First-principles data

compound, space group, system, measured, method, result
B2 RuGa, No. 221, -, -, r2SCAN-L, density of states within about 0.4 eV of the Fermi level 0.865 states/eV per atom
ordered Ba0.5Ca0.5AgAs, No. 164, -, -, PBEsol, lowest optical phonon at the zone centre (negative if imaginary) 28.97 cm⁻¹
Sr2ScWS3O3, Cm, -, -, PBEsol, lowest optical phonon at the zone centre (negative if imaginary) 28.48 cm⁻¹
CaMgPtGe2, I-4m2, -, -, HSE06, lowest optical phonon at the zone centre (negative if imaginary) 84.50 cm⁻¹
1T-TaSe2, -, -1% [1-100] uniaxial strain, unstrained TaSe2 (P63/mmc): volume = 21.58 Å³/atom (diffraction), r2SCAN+D3(BJ), volume 21.8 Å³/atom
K2CdTiO4, No. 82, -, -, vdW-DF3-opt2, mean electron mass 0.70 m_e
Sb2AsS2, No. 12, at a pressure of 3 GPa, Sb2AsS2 (C2/m) at ambient pressure: volume = 24.04 Å³/atom (diffraction), r2SCAN+D3(BJ), volume 22.7 Å³/atom
In2AsAlSb4, Pm, -, -, PET-MAD-S 1.6 (machine-learned potential), lowest optical phonon at the zone centre (negative if imaginary) 29.72 cm⁻¹
atokite (Pd3Sn), -, under biaxial strain of +1.5% in the (111) plane, -, PBEsol, "energy relative to the unstrained cell 6.285 meV/atom; mean in-plane stress, positive in tension 4.134 GPa"
SrAuGe3, No. 107, -, -, PET-OMAD-S (machine-learned potential), lowest optical phonon at the zone centre (negative if imaginary) 63.47 cm⁻¹
Ti3Ru, No. 71, -, -, r2SCAN+rVV10, density of states within about 0.2 eV of the Fermi level 0.998 states/eV per atom; mean Fermi velocity 2.773 10⁵ m/s
EuGe2-type BaSi2, -, under biaxial strain of +0.75% in the (10-10) plane, "unstrained BaSi2 (orthorhombic): band gap = 1.3 eV (polycrystal, resistivity vs temperature)", PBEsol, computed band gap 0.00 eV